[SG4] ordered Ba0.25Sr0.75ClF (space group I4mm) (remark: doubtful: it includes the strain energy of another functional's geometry): ΔHf = -3.06 eV atom⁻¹
[r2SCAN+D3(BJ)-ATM] ordered IrPTe0.5S0.5 (space group P21): conduction-band effective mass = 0.63 m0
[r²SCAN] CaF2-type PtGa2, +1% [001] uniaxial strain: cell volume per atom = 17.4 Å^3/atom; vs measured: unstrained PtGa2 (Fm-3m): volume 17.21 Å³/atom (diffraction)
[vdW-DF-C09] Sr2Zn4GaSnGe2 (space group Amm2): cell volume per atom = 20.8 Å^3/atom
[HSE12+SOC] ZrNb3C2N2 (space group P3m1): cell volume per atom = 11.3 Å^3/atom
[DD-r2SCANH+SOC] Rb2CuBi (space group Cmcm): calculated VBM–CBM gap = 1.49 eV
[SG4] RbAlTe2 (space group I4/mcm): elastic tensor component C13 = 7.81 GPa, elastic tensor component C33 = 57.78 GPa, elastic tensor component C44 = 12.20 GPa, ν (Hill average) = 0.235, aggregate compressional wave velocity VP = 2.753 km s⁻¹, vt (polycrystal) = 1.619 km s⁻¹
[r²SCAN] ordered W0.75Mo0.25N (space group Pm): a = 5.041 Å, b-axis lattice constant = 2.911 Å, cell length c = 6.373 Å, crystal density = 12.49 g cm⁻³, mean nearest-neighbour distance = 1.986 Å, lattice parameter β (conventional cell) = 90.04 deg
[PET-MAD-S 1.6 (machine-learned potential)] ordered Zn0.4Cd0.6Se0.2S0.8 (space group Cm): B0 = 62 GPa
[SOGGA11] Na3In3Se2S4 (space group C2/m): calculated VBM–CBM gap = 2.21 eV
[PET-OMat-S (machine-learned potential)] ZrTaW2Ge2 (space group P4mm), cell parameters taken from ZrTaV2Ge2 (remark: without LO-TO splitting): highest optical phonon frequency at Γ = 290 cm⁻¹
[DFT-LDA] GaSb (space group P42/mnm): cell volume per atom = 29.2 Å^3/atom
[HSE] LaAg2Ga2 (space group I4/mmm): N(E) within ~0.2 eV of EF = 0.412 states/eV per atom
[r²SCAN] ScCo2CSi (space group Fmm2): cell volume per atom = 11.0 Å^3/atom
[r²SCAN] FeGa2Si (space group P63/mmc) (remark: without LO-TO splitting): highest optical phonon frequency at Γ = 380 cm⁻¹
[DFT-LDA] InPS3 (space group Immm): calculated VBM–CBM gap = 0.95 eV
[GGA-PBEsol] Ti3TaMoAl (space group I4/mmm): ΔHf = -0.15 eV atom⁻¹
[MACE-MPA-0 (machine-learned potential)] V2W3 (space group R-3m): minimum optical phonon frequency ω_min at the Γ point (imaginary modes negative) = 155.2 cm⁻¹
[GFN1-xTB (tight binding)] Ga3BP4 (space group Amm2): minimum optical phonon frequency ω_min at the Γ point (imaginary modes negative) = 70.10 cm⁻¹
[DFT-LDA] OsB (space group I41md): resistivity–mean free path product in the basal plane = 9.332 10⁻¹⁶ Ω m², ρλ figure of merit for c-axis transport = 8.553 10⁻¹⁶ Ω m²
[r²SCAN] AuGaSe2 (space group P42/m): ΔHf = -0.44 eV atom⁻¹
[r²SCAN] MgRuPdIn (space group F-43m), -1.6% equibiaxial strain in (111): N(E) within ~0.2 eV of EF = 0.386 states/eV per atom, avg. Fermi velocity vF = 6.074 10⁵ m/s, total energy per atom referenced to zero strain = 7.773 meV per atom, ⟨σ∥⟩ (tension positive) = -5.008 GPa
[GGA-PBEsol] ordered Hf0.5Ti1.5Si (space group P-3m1): elastic tensor component C44 = 82.64 GPa, ν (Hill average) = 0.269, aggregate compressional wave velocity VP = 6.168 km s⁻¹, vt (polycrystal) = 3.470 km s⁻¹, ΘD (elastic) = 461.5 K
[SevenNet-0 (machine-learned potential)] VNbMoP3 (space group R3), +1.6% equibiaxial strain in (0001): total energy per atom referenced to zero strain = 3.901 meV per atom, ⟨σ∥⟩ (tension positive) = 2.572 GPa
[GGA-PBEsol] ScAlCO (space group P63mc): cell volume per atom = 11.5 Å^3/atom; vs measured: ScAlCO (R-3m): volume 11.55 Å³/atom (293 K, diffraction)
[r²SCAN] NaAg2AlF6 (space group R-3): cell volume per atom = 12.4 Å^3/atom
[GGA-PBEsol] CsSnH2Br (space group Cm): calculated minimum direct band gap = 2.051 eV
[HSE] K2LiP (space group R3m): calculated minimum direct band gap = 0.520 eV
[HISS] ScHfN2 (space group P63/mmc): minimum optical phonon frequency ω_min at the Γ point (imaginary modes negative) = 80.89 cm⁻¹
[GGA-PBEsol] InGa2AlAs4 (space group Amm2): cell volume per atom = 24.0 Å^3/atom
[r2SCAN+SOC] ordered Sc0.5Al0.5N (space group Pmn21): calculated minimum direct band gap = 3.041 eV
[MACE-MPA-0 (machine-learned potential)] Ag2ZnGeTe4 (space group I-42m): minimum optical phonon frequency ω_min at the Γ point (imaginary modes negative) = 34.54 cm⁻¹